DFT results

At the rSCAN level, CaF2-type Al2Pt shows a volume of 17.2 Å^3/atom. As measured, Al2Pt (Fm-3m) has a volume of 17.20 Å³/atom (diffraction).
At the DFT (LDA) level, CsNaS (space group P4/nmm) (at 1.5 GPa) shows a volume of 26.3 Å^3/atom. Measurements on CsNaS (P4/nmm) at ambient pressure find a volume of 30.43 Å³/atom (diffraction).
According to DFT (r2SCAN), NaCl-type ScAs (pressure: 5 GPa) has a volume of 19.6 Å^3/atom. As measured, ScAs (Fm-3m) at ambient pressure has a volume of 20.39 Å³/atom (diffraction).
At the DFT-PBEsol level, TaNbC (space group P3m1) shows a volume of 13.7 Å^3/atom.
According to r²SCAN+D3(BJ), SnO2 (space group P-3m1, No. 164) has a volume of 13.2 Å^3/atom. In the lab, SnO2 (P42/mnm) shows a volume of 11.91 Å³/atom (diffraction).
At the DFT-PBE level, AlB2-type TiB2 (space group P6/mmm) (+2.4% uniaxial strain along [1-100]) shows a volume of 8.7 Å^3/atom. Experiment gives unstrained TiB2 (P6/mmm) a volume of 8.59 Å³/atom (diffraction).
According to PET-MAD-S 1.6 (machine-learned potential), GaNb2C MAX phase (space group P63/mmc, No. 194) has a volume of 14.5 Å^3/atom.
According to rev-vdW-DF2, 2H-MoSSe (+1% equibiaxial strain in (0001)) has a volume of 19.4 Å^3/atom.